{"compound": "orthorhombic Nb", "space_group": "Fddd", "method": "optB88-vdW", "remark": "without LO-TO splitting", "top optical phonon [cm-1]": 221}
{"compound": "LaInO3", "space_group": "P63/mmc", "system": "-2.4% biaxial strain in the (0001) plane", "method": "hybrid DFT (HSE06)", "volume [Å³/atom]": 15.3, "observed": "unstrained LaInO3 (Pnma): volume 13.97 Å³/atom (295 K, diffraction)"}
{"compound": "monoclinic Hg₃Mg₃S₄Se₂", "space_group": "Cm", "method": "PET-MAD-S 1.6 (machine-learned potential)", "shear modulus (Hill average) [GPa]": 16.18, "Young's modulus (Hill average) [GPa]": 43.99, "Poisson's ratio (Hill average)": 0.359, "longitudinal speed of sound in a polycrystal [km/s]": 3.767, "transverse speed of sound in a polycrystal [km/s]": 1.765, "elastic Debye temperature [K]": 200.7}
{"compound": "wurtzite AlN", "space_group": "P6₃mc", "system": "-1% uniaxial strain parallel to [0001]", "method": "SCAN+rVV10", "energy relative to the unstrained cell [meV/atom]": 1.200, "uniaxial stress, positive in tension [GPa]": -3.405}
{"compound": "orthorhombic SSeSi", "space_group": "Ima2", "system": "under 8 GPa", "method": "GLLB-SC", "calculated band gap [eV]": 3.05}
{"compound": "CsK2Na2H5", "space_group": "C2/m", "method": "SOGGA", "mean electron mass [m_e]": 0.58}
{"compound": "trigonal AlN₂Y", "space_group": "P3m1", "system": "+3% uniaxial strain parallel to [1-100]", "method": "DFT (LDA)", "volume [Å³/atom]": 13.9}
{"compound": "rhombohedral Be₂CdS₅Zn₂", "space_group": "R3m", "system": "+1% (11-20) biaxial strain", "method": "DFT-PBEsol", "lowest optical phonon at the zone centre (negative if imaginary) [cm⁻¹]": 43.33}
{"compound": "ScZrMn4", "space_group": "F-43m", "method": "AM05", "volume [Å³/atom]": 13.5}
{"compound": "rhombohedral AlAuS₂", "space_group": "R-3m", "method": "DFT-PBEsol", "bulk modulus [GPa]": 86}
{"compound": "Ba2BiSbO6", "space_group": "C2/m", "method": "hybrid DFT (HSE06)", "lattice constant a [Å]": 10.44, "lattice constant b [Å]": 6.030, "lattice constant c [Å]": 6.078, "density [g/cm³]": 7.458, "mean distance to the nearest neighbour [Å]": 2.173, "β of the conventional cell [°]": 125.3}
{"compound": "tetragonal AsLiOSr₂", "space_group": "P4/mmm", "method": "SevenNet-0+D3(BJ) (machine-learned potential)", "elastic constant C44 [GPa]": 30.37, "Poisson's ratio (Hill average)": 0.265, "longitudinal speed of sound in a polycrystal [km/s]": 4.778, "transverse speed of sound in a polycrystal [km/s]": 2.703, "elastic Debye temperature [K]": 325.4}